First-principles data

compound & symmetry & theory & result & expt. \\
\hline
cubic LiNiZnGa & F-43m, cubic & r2SCAN & mean atomic volume 12 Å³ per atom & - \\
trigonal TlYMgBr$_{6}$ & P-31c, trigonal & r2SCAN+rVV10 & energy above hull (E$_{hull}$) 35 meV/atom; atomisation energy per atom 3.65 eV per atom; density 4.37 g/cm^3; spin-orbit-corrected formation energy per atom -1.691 eV per atom & - \\
orthorhombic Sm$_{3}$NbO$_{4}$S$_{3}$ & Pna2$_{1}$, orthorhombic & r2SCAN & mean atomic volume 17 Å³ per atom & volume = 16.56 Å³/atom (diffraction) \\
tetragonal VCrCo & P4/nmm, tetragonal & r2SCAN & ratio of absorption cross-section to particle volume for a small sphere suspended in water at wavelengths of 400 to 700 nm 7.7 μm²/μm³; ratio of absorption cross-section to particle volume for a small sphere suspended in water at wavelengths of 700 to 1350 nm 2.7 μm²/μm³ & - \\